Simulation summary

LaZnSbO (R-3m), neutral Zn vacancy, 32-atom cell | DFT-HSE06 | computed maximum gap around the Fermi energy 0.666 eV | computed energy of the lowest unoccupied state relative to the highest occupied state 0.000 eV
GdRu3B2 (P6/mmm), neutral B vacancy, 36-atom cell | PBEsol+U | density of electronic states g(E) within roughly 0.4 eV on either side of the Fermi level 0.754 states/eV per atom | spin polarisation in the vicinity of the Fermi level 5.25 % | net spin magnetization integrated over the cell 41.33 Bohr magnetons | highest spin moment of any atom 6.930 Bohr magnetons
TaRh2Ni (I4/mmm), neutral Ta vacancy, 32-atom cell, from the pure elements | DFT-r2SCAN | formation energy E_f 4.06 eV
LiPoO2Br (P21/m) | DFT-r2SCAN | V/N 18.7 A^3/atom
(11-20)-oriented CuYP surface (P-6m2), 9.7 Å thick film | DFT (LDA) | density of electronic states g(E) within roughly 0.2 eV on either side of the Fermi level 0.591 states/eV per atom
brownmillerite barium indium oxide | MS-PBEl | computed maximum gap around the Fermi energy 1.167 eV | computed energy of the lowest unoccupied state relative to the highest occupied state 1.167 eV [experiment: optical gap 2.94 eV (at an unstated temperature, by diffuse reflectance spectroscopy, on a polycrystal)]
rhombohedral aluminium carbide (R-3m), Cr at the Al position (Cr_Al) (4-fold site), substitution level 1/36 | DFT-PBEsol (remark: doubtful: the moment doesn't fit the electron count, so bands are partly filled on this k-mesh) | net spin magnetization integrated over the cell 2.689 Bohr magnetons | highest spin moment of any atom 1.720 Bohr magnetons
CoNiCu3 (R3m), (11-20) surface, 6.2 Å film | r2SCAN+rVV10 | density of electronic states g(E) within roughly 0.2 eV on either side of the Fermi level 0.575 states/eV per atom | spin polarisation in the vicinity of the Fermi level -45.08 % | highest spin moment of any atom 2.115 Bohr magnetons
Ge8SiC (Imm2), neutral Ge vacancy (V_Ge) (site 7 of 8), 50-atom supercell | DFT-r2SCAN | avg. 1NN radial relaxation around the defect (+ outward, − inward) -0.368 Å | largest displacement of a host atom 0.473 Å
InNi4Gd (F-43m) | PBEsol+DMFT (remark: 4f levels left out) | computed energy band gap 0.00 eV
ZnAg4Ca5 (P4/mmm) | PET-OMat-S (machine-learned potential) | E_f -0.30 eV atom⁻¹
IrNi2Ge2Si (P4mm) | MACE-MPA-0 (machine-learned potential) | elastic tensor component C44 39.58 GPa | ν (Hill average) 0.373 | longitudinal wave speed cL in a polycrystal 4.371 km s⁻¹ | transverse elastic wave velocity in the polycrystal 1.966 km s⁻¹ | Debye temperature from elastic wave velocities 274.7 K
Ge5Si4C (R3m), (11-20) surface, 3.8 Å film | mBEEF | E_vac − E_VBM 5.00 eV
LuLiS2 (I41/amd) | DFT-r2SCAN | effective mass of electrons 0.36 m₀
AlPdV6 (Pm-3), neutral Pd vacancy (Vac_Pd), 32-atom supercell | DFT-PBEsol | density of electronic states g(E) within roughly 0.4 eV on either side of the Fermi level 1.355 states/eV per atom
Mo2Ta2Si2BC5 (P3m1), distant pair | MS1 | density of electronic states g(E) within roughly 0.4 eV on either side of the Fermi level 0.451 states/eV per atom